1. ZrHf2C2Si (No. 156): DFT-PBEsol volume 14.4 Å³ per atom
2. ZrTiO4 (No. 30): DFT (LDA) (remark: doubtful: it includes the strain energy of another functional's geometry) formation energy -3.63 eV/atom; vs measured: ZrTiO4 (alloy, Pbcn): formation enthalpy -2024 kJ/mol (298 K, oxide-melt solution calorimetry)
3. monteponite (CdO): DFT (LDA) (remark: doubtful) D(E) averaged from about 0.4 eV below to about 0.4 eV above EF 0.054 states/eV per atom
4. rock salt InN: DFT-PBEsol volume 12.6 Å³ per atom; vs measured: InN (P63mc): volume 15.39 Å³/atom (diffraction)
5. rutile TiO2 (No. 136), (001) plane strained biaxially by +2.4%: DFT (r2SCAN) energy relative to the unstrained structure 12.50 meV atom⁻¹, mean in-plane stress σ∥ (positive = tensile) 8.317 GPa
6. Li2TaNbS6 (R3): DFT-PBE formation energy -0.96 eV/atom
7. HfGeSi2O8 (No. 71): MACE-MPA-0 (machine-learned potential) volume 9.5 Å³ per atom
8. KLaHfNbO6 (No. 216): DFT (LDA) calculated band gap 0.00 eV